Calculations on rock salt FNa (space group Fm-3m) with DFT (PBEsol) (remark: doubtful; without LO-TO splitting) yield a highest zone-center phonon of 243 cm-1. In the lab, it shows a highest zone-centre phonon of 250.5 cm⁻¹.

With DFT (PBEsol), we obtain for trigonal LiNbO3 (remark: without LO-TO splitting) a highest zone-center phonon of 877 cm-1. Measurements on LiNbO3 (R-3) find a highest zone-centre phonon of 738 cm⁻¹ (powder, Raman scattering).

With DFT (PBEsol), we obtain for Hf2Pd (space group I4/mmm) (+0.5% biaxial strain in the (001) plane) (remark: without LO-TO splitting) a highest zone-center phonon of 173 cm-1.

Calculations on MgCaO2 (space group R-3m) with rigid-ion Morse (force field) (remark: without LO-TO splitting) yield a highest zone-center phonon of 622 cm-1.

With DFT (PBEsol), we obtain for D022 Al3Ti (remark: without LO-TO splitting) a highest zone-center phonon of 349 cm-1.

Calculations on trigonal AgAl3Ni (space group P3m1) with EAM (force field) (remark: without LO-TO splitting) yield a highest zone-center phonon of 297 cm-1.

Calculations on TaW2 (space group I4/mmm) with DFT (PBE) (remark: without LO-TO splitting) yield a highest zone-center phonon of 205 cm-1.

With DFT (PBEsol), we obtain for fluorite-type CoSi2 (space group Fm-3m) (+1.5% strain applied along the [001] axis) (remark: without LO-TO splitting) a highest zone-center phonon of 345 cm-1.

With r2SCAN meta-GGA, we obtain for beta-Sn (biaxial ε∥ = +0.8%, (001) plane) (remark: without LO-TO splitting) a highest zone-center phonon of 122 cm-1. In the lab, unstrained Sn (β-Sn, I41/amd) shows a highest zone-centre phonon of 132.5 cm⁻¹ (Γ5 mode, neutron scattering).

With DFT (PBEsol), we obtain for GaInAs2 (space group P-4m2) (remark: without LO-TO splitting) a highest zone-center phonon of 250 cm-1.

Calculations on tetragonal AgCuIrRu (space group P4mm) with r2SCAN meta-GGA (remark: without LO-TO splitting) yield a highest zone-center phonon of 249 cm-1.

With r2SCAN meta-GGA, we obtain for hcp Lu (remark: without LO-TO splitting) a highest zone-center phonon of 128 cm-1.

With PET-OMAD-S (machine-learned potential), we obtain for cubic Al3Cu (space group Pm-3m) (remark: without LO-TO splitting) a highest zone-center phonon of 328 cm-1.

Calculations on zinc blende Si0.5Ge0.5 (biaxial ε∥ = -1.6%, (001) plane) with PET-OMat-S (machine-learned potential) (remark: without LO-TO splitting) yield a highest zone-center phonon of 409 cm-1. Measurements on Si0.5Ge0.5 (diamond-type random alloy, Fd-3m) find a highest zone-centre phonon of 490 cm⁻¹ (film, 300 K, Raman scattering).

Calculations on tetragonal NbP (space group I41md) (under an applied pressure of 12 GPa) with PET-OMAD-S (machine-learned potential) (remark: without LO-TO splitting) yield a highest zone-center phonon of 422 cm-1. In the lab, NbP (non-centrosymmetric body-centred tetragonal (NbAs type), I41md) at ambient pressure shows a highest zone-centre phonon of 389.2 cm⁻¹ (single crystal, 300 K, polarized micro-Raman).

Calculations on L12 Al3Li with DFT (PBE) (remark: without LO-TO splitting) yield a highest zone-center phonon of 359 cm-1.

Calculations on trigonal Be2MgN2 (space group P-3m1) with DFT (PBEsol) (remark: without LO-TO splitting) yield a highest zone-center phonon of 787 cm-1.

With DFT (PBEsol), we obtain for double perovskite Ba2MoO6Zn (remark: without LO-TO splitting) a highest zone-center phonon of 777 cm-1. Experiment gives it a highest zone-centre phonon of 785 cm⁻¹ (powder, Raman).

With DFT-LDA, we obtain for Cu3Au-type Pt3Sc (+4.5% strain applied along the [001] axis) (remark: without LO-TO splitting) a highest zone-center phonon of 235 cm-1.

With PET-OMAD-S (machine-learned potential), we obtain for tetragonal BaCu2Se2 (space group I4/mmm) (remark: without LO-TO splitting) a highest zone-center phonon of 175 cm-1.

With PET-MAD-S 1.6 (machine-learned potential), we obtain for orthorhombic Ge2MoSi2Ti (space group F222) (remark: without LO-TO splitting) a highest zone-center phonon of 363 cm-1.

With r2SCAN meta-GGA, we obtain for β-AlCo (under an applied pressure of 12 GPa) (remark: without LO-TO splitting) a highest zone-center phonon of 383 cm-1.

Calculations on tetragonal N2Sr2Zn (space group I4/mmm) (under an applied pressure of 20 GPa) with DFT (PBEsol) (remark: without LO-TO splitting) yield a highest zone-center phonon of 755 cm-1.

With DFT (PBEsol), we obtain for CaC2-type BaO2 (biaxial ε∥ = +1.2%, (001) plane) (remark: without LO-TO splitting) a highest zone-center phonon of 922 cm-1. Measurements on unstrained BaO2 (I4/mmm) find a highest zone-centre phonon of 843 cm⁻¹ (powder, Raman).